Simulation summary

| compound | symmetry | system | method | V/N [Å³/atom] | expt. |
|---|---|---|---|---|---|
| WC-type vanadium nitride | - | under 9 GPa | GFN1-xTB (tight binding) | 7.2 | VN (Fm-3m) at ambient pressure: volume 8.82 Å³/atom (293 K, diffraction) |
| Ag₃Al₅ | P4/mmm | under biaxial strain of +1% in the (001) plane | PET-OMAD-S (machine-learned potential) | 16.4 | - |
| half-Heusler ScPdSb | F-43m | - | PBEsol | 20.8 | - |
| W₂TeO₉ | Cmmm | -3.6% uniaxial strain parallel to [100] | PBE | 14.7 | - |
| Ge2SiN4 | P21/m | +2% uniaxial strain along [100] | SevenNet-l3i5 (machine-learned potential) | 12.1 | - |
| Li₄V₃Cr₅O₁₆ | Cm | - | PBE+U | 10.2 | - |
| SiSn | P3m1 | under biaxial strain of -1.5% in the (0001) plane | MACE-MPA-0 (machine-learned potential) | 27.0 | - |
| MgZnO₂ | Cm | -2.4% uniaxial strain parallel to [010] | rigid-ion Morse (force field) | 11.8 | - |
| GaBNP | P6̄m2 | under 1 GPa | PET-OMat-S+D3(BJ) (machine-learned potential) | 15.0 | - |
| hawleyite (cadmium sulphide) | - | +3% uniaxial strain parallel to [001] | PW91 | 26.2 | unstrained CdS (F-43m): volume 24.81 Å³/atom (diffraction) |
| Hg3Zn5Se8 | Pm | +1% biaxial strain in the (001) plane | PBE | 26.5 | - |
| Pd₂Ni₂SiGe₃ | Pm | under biaxial strain of -2% in the (001) plane | PBE | 14.6 | - |
| Al₃As₂Sb | P3m1 | under biaxial strain of -1% in the (0001) plane | LDA | 23.9 | - |
| CuCd₂GaS₄ | I4̄2m | under biaxial strain of -2.4% in the (100) plane | PBE | 22.0 | - |
| CaSrSn₂O₆ | P4/mmm | under 1.5 GPa | PBEsol | 13.1 | - |
| In₂PSb | R3m | under biaxial strain of +1.6% in the (112̄0) plane | PET-OMAD-S (machine-learned potential) | 30.4 | - |